crystal	symmetry	case	functional	remark	calculated band-gap energy [eV]	observed
monoclinic CaSeO$_{3}$ (calcium selenite)	P2$_{1}$/c, No. 14	+0.75% (010) biaxial strain	HSE06	-	5.8	-
tetragonal BSb (boron antimonide)	P4$_{2}$/mnm, No. 136	-	HSE06	-	1.1	-
trigonal TiP$_{2}$O$_{6}$F$_{2}$	P-3, No. 147	1.5 GPa	rev-vdW-DF2	-	3.2	-
orthorhombic Bi$_{2}$WO$_{6}$ (BWO)	Aea2, No. 41	(001)-plane biaxial strain: -4.5%, cell clamped out of plane	HSE06	-	3.0	-
K2BaIrO5	Immm	-	SCAN	-	0.0	-
LuCuCdAs2	P3m1	on the lattice of LuCuZnAs2	PBEsol	-	0.0	-
α-tin monoselenide	Pnma, No. 62	-	r²SCAN+rVV10	-	0.9	band gap = 0.91 eV (300 K, optical absorption edge)
triclinic PbFe$_{4}$As$_{10}$O$_{22}$	P-1, No. 2	+1% (001) biaxial strain	HISS	not the ground state	3.1	-
rhombohedral CaS$_{2}$C$_{2}$O$_{6}$F$_{6}$	R-3, No. 148	+1.2% (0001) biaxial strain	PBEsol+D3	-	7.0	-
trigonal MnNb$_{2}$S$_{4}$Se$_{2}$	P3m1, No. 156	spin polarization neglected	rev-vdW-DF2	-	0.0	-
tetragonal Zr$_{3}$TiO$_{8}$	I-42m, No. 121	+0.8% (001) biaxial strain	revM06	-	7.3	-
RbTe	P-62m	at 0.5 GPa	LC-ωPBE	-	6.0	-